tetragonal CuCd₂Sn₃O₆ (space group No. 99); rev-vdW-DF2; near-Fermi-level density of states (DOS, window half-width ≈ 0.4 eV): 0.152 states/eV per atom
orthorhombic InAl₃AsSb₃ (space group No. 25); HSE06; computed energy gap: 1.21 eV
Nb4AlSn (space group I422); HSE06; near-Fermi-level density of states (DOS, window half-width ≈ 0.2 eV): 0.662 states/eV per atom
orthorhombic K₂TlPO₄ (space group No. 44), +1.5% biaxial strain in the (001) plane; HSE06; longest O–neighbour distance in the first coordination sphere: 1.555 Å; perpendicular strain ε⊥ along the (001) normal: -0.876 %
HfPoSe4 (space group P2/m); rVV10; direction-averaged hole mass mh (harmonic mean): 0.325 m0
orthorhombic LiAg₂Cl₃ (space group No. 65); PBEsol (remark: doubtful: it relaxed to a cell whose proportions differ from the given one's by over 8%); longitudinal wave velocity of the polycrystalline aggregate: 3.693 km s⁻¹; vt (polycrystal): 1.513 km s⁻¹; ΘD (elastic): 189.7 K
tetragonal VAu₆Li (space group No. 123); PBEsol; D_calc: 15.58 g/cm³; mean NN distance: 2.856 Å; unit cell dimension a: 4.048 Å; unit cell dimension c: 8.062 Å; average nearest-neighbor distance at the 12-coordinate Li site: 2.857 Å
rhombohedral CsLuS₂ (space group No. 166); r²SCAN; cell volume per atom: 27.9 A^3/atom
cubic V₆AlSn (space group No. 200); PBEsol; magnetic moment per atom: 0.15 μB per atom
orthorhombic TiMoSe₄ (space group No. 35); PET-MAD-S 1.6 (machine-learned potential) (remark: doubtful: it includes the strain energy of another functional's geometry); ΔEf: -0.91 eV atom⁻¹
trigonal Pt₃Nb₂S₈ (space group No. 164); HSE06+D3(BJ); computed direct gap Eg,dir: 2.734 eV
tetragonal germania, +0.5% uniaxial strain along [100]; PET-OMat-S (machine-learned potential); cell volume per atom: 9.8 A^3/atom; vs experiment: unstrained GeO2 (P42/mnm): volume = 9.22 Å³/atom (diffraction)
tetragonal Pt₃Pd₅ (space group No. 119); EAM (force field); C44: 84.85 GPa; isotropic Poisson ratio (VRH): 0.386; longitudinal wave velocity of the polycrystalline aggregate: 4.617 km s⁻¹; vt (polycrystal): 1.990 km s⁻¹; ΘD (elastic): 273.3 K
monoclinic V₂MoTe₆ (space group No. 12), +0.75% uniaxial strain along [100]; rMS-RPBEl; computed energy gap: 0.00 eV
rhombohedral SrBi₂O₄ (space group No. 166); LDA; isotropic shear modulus μ (Hill approximation): 15.32 GPa; Hill-averaged Young's modulus: 43.23 GPa; C11: 146.8 GPa; C12: 118.8 GPa; C13: 46.23 GPa
tetragonal Zn₂SnSe₄ (space group No. 121); GW (G₀W₀@HSE06); computed direct gap Eg,dir: 2.178 eV
VWGe (space group P4/nmm); PBEsol; cell volume per atom: 15.1 A^3/atom
trigonal Au₅In₂Bi₂ (space group No. 164); PBEsol; D_calc: 13.34 g/cm³; mean NN distance: 2.830 Å; unit cell dimension a: 4.256 Å; unit cell dimension c: 12.96 Å; average nearest-neighbor distance at the 6-coordinate Bi site: 2.935 Å
tetragonal KLaNb₂O₆ (space group No. 121); SevenNet-l3i5 (machine-learned potential); ΔEf: -2.65 eV atom⁻¹
trigonal Ru₂Co₅Ni₃ (space group No. 156); PET-OMat-S (machine-learned potential); lowest q = 0 optical phonon frequency ν_opt (minus sign if imaginary): 46.01 cm⁻¹
Cu2GeTe3 (space group Imm2), +1% uniaxial strain along [001], other dimensions held; LDA; near-Fermi-level density of states (DOS, window half-width ≈ 0.2 eV): 0.187 states/eV per atom
rhombohedral In₂Al₅As₄Sb₃ (space group No. 160), +0.75% uniaxial strain along [0001]; r²SCAN; unit cell dimension a: 4.239 Å; unit cell dimension c: 73.60 Å; D_calc: 4.478 g/cm³; mean NN distance: 2.548 Å; minimum first-shell distance around Sb: 2.632 Å; longest Sb–neighbour distance in the first coordination sphere: 2.822 Å
orthorhombic MgZr₃Ir₂NiIn₂ (space group No. 38); SevenNet-0 (machine-learned potential) (remark: doubtful: it relaxed to a cell whose proportions differ from the given one's by over 8%); isotropic shear modulus μ (Hill approximation): 20.96 GPa; Hill-averaged Young's modulus: 59.34 GPa; isotropic Poisson ratio (VRH): 0.415; longitudinal wave velocity of the polycrystalline aggregate: 3.905 km s⁻¹; vt (polycrystal): 1.487 km s⁻¹; ΘD (elastic): 188.6 K
Co2Pt7 (space group P-31m); SevenNet-0 (machine-learned potential); cell volume per atom: 14.8 A^3/atom
hexagonal Sc₃SnO₂ (space group No. 194); PBEsol; cell volume per atom: 14.3 A^3/atom
tetragonal Ca₂V₂Ni₁₁Pd (space group No. 139), at 6 GPa; PET-OMAD-S (machine-learned potential); cell volume per atom: 11.9 A^3/atom
cubic K₂MoO₄ (dipotassium molybdate) (space group No. 227); mBJ; computed direct gap Eg,dir: 5.411 eV
hexagonal GaBN₂ (space group No. 187); PET-MAD-S 1.6+D3(BJ) (machine-learned potential); ΔEf: 0.01 eV atom⁻¹
tetragonal La₂Ti₂O₅Se₂ (space group No. 139); MACE-MPA-0+D3(BJ) (machine-learned potential); lowest q = 0 optical phonon frequency ν_opt (minus sign if imaginary): 24.61 cm⁻¹
monoclinic CuZnS₂O₈ (space group No. 12), +2.25% biaxial strain in the (001) plane; SevenNet-l3i5 (machine-learned potential); cell volume per atom: 12.0 A^3/atom
trigonal InSb₄S₇ (space group No. 164); PET-OMat-S (machine-learned potential) (remark: doubtful: it includes the strain energy of another functional's geometry); ΔEf: -0.24 eV atom⁻¹
MgHg5S2Te4 (space group P3m1); r²SCAN; bulk elastic modulus: 43 GPa